Crystal; Symmetry; Case; Theory; Computed smallest direct gap [eV]; measured
BN; P-6m2; two-dimensional (2D) nanosheet, 3-layer slab; HSE06@PBE; 5.987; BN (hexagonal (h-BN), P63/mmc): smallest direct gap = 6.45 eV (film, doped, 300 K, photocurrent excitation spectroscopy)